Simulation summary

Measurements on unstrained In (I4/mmm) find a plasma energy of 10.9 eV (unrestricted Drude plus two-Lorentz fit). We ran DFT-PBE on bct In (+1% biaxial strain in the (110) plane) and found that its electronic DOS in a window of about ±0.2 eV centered on the Fermi energy is 0.433 states/eV per atom, its average Fermi velocity is 15.36 10⁵ m/s, its unscreened plasma energy averaged over polarisation directions is 10.65 eV, its directionally averaged resistivity–mean free path product is 7.057 10⁻¹⁶ Ω m² and its average of the two in-plane principal stresses (tension taken as positive) is 0.502 GPa.
We ran DFT-PBEsol on CsNaF2 in P4/mmm and found that its average volume per atom is 22 Å3/atom.
When ordered Mg$_{0.5}$Cd$_{0.5}$O in P4/mmm, No. 123 is calculated with DFT-PBE, the excess enthalpy over a mechanical mixture of Fm$\bar{3}$m CdO and Fm$\bar{3}$m MgO is 133.4 meV per atom.
We ran DFT-PBEsol on LiAg in Pm-3m (on the lattice of ScAg) and found that its electronic DOS in a window of about ±0.2 eV centered on the Fermi energy is 0.304 states/eV per atom.
When Pb$_{2}$SnS$_{3}$ in P$\bar{3}$m1, No. 164 is calculated with PET-OMAD-S (machine-learned potential), the elastic stiffness c44 is 46.39 GPa, the Poisson's ratio (Voigt–Reuss–Hill average) is 0.293, the polycrystalline P-wave velocity is 3.527 km s⁻¹, the shear sound speed (polycrystalline) is 1.908 km s⁻¹ and the Θ$_{D}$ (elastic) is 216.8 K.
We ran DFT-r2SCAN on TiAl3-type TaGa$_{3}$ (remark: doubtful) and found that its in-plane Drude plasma frequency is 2.477 eV.
When AlWCN in P3m1 is calculated with DFT-PBE, the average volume per atom is 12 Å3/atom.
When ordered Al$_{0.5}$In$_{0.5}$P in P$\bar{4}$m2, No. 115 is calculated with DFT (LDA) (remark: doubtful: it includes the strain energy of another functional's geometry), the excess enthalpy over a mechanical mixture of F$\bar{4}$3m InP and F$\bar{4}$3m AlP is 10.19 meV per atom.
When RbO$_{2}$ in I4/mmm, No. 139 is calculated with DFT-PBEsol, the electronic DOS in a window of about ±0.2 eV centered on the Fermi energy is 1.830 states/eV per atom, the average Fermi velocity is 1.092 10⁵ m/s, the shear modulus (VRH average) is 7.64 GPa, the isotropic Young's modulus in the Voigt–Reuss–Hill (VRH) scheme is 20.82 GPa, the elastic stiffness c11 is 36.87 GPa and the elastic stiffness c12 is 27.69 GPa.
We ran PET-OMAD-S (machine-learned potential) on KLiS in F-43m (remark: doubtful: the cell and its end members may not have kept one structure) and found that its excess enthalpy over a mechanical mixture of Fm$\bar{3}$m Li$_{2}$S and Fm$\bar{3}$m K$_{2}$S is 239.8 meV per atom.
We ran DFT-r2SCAN on AgGa in P$\bar{6}$m2, No. 187 (remark: doubtful) and found that its electronic DOS in a window of about ±0.2 eV centered on the Fermi energy is 0.238 states/eV per atom.
Experiment gives unstrained CdTe (F-43m) a volume of 34.01 Å³/atom (diffraction). When zinc-blende CdTe in F$\bar{4}$3m, No. 216 (+0.75% biaxial strain in the (111) plane) is calculated with Stillinger-Weber (force field), the average volume per atom is 35 Å3/atom.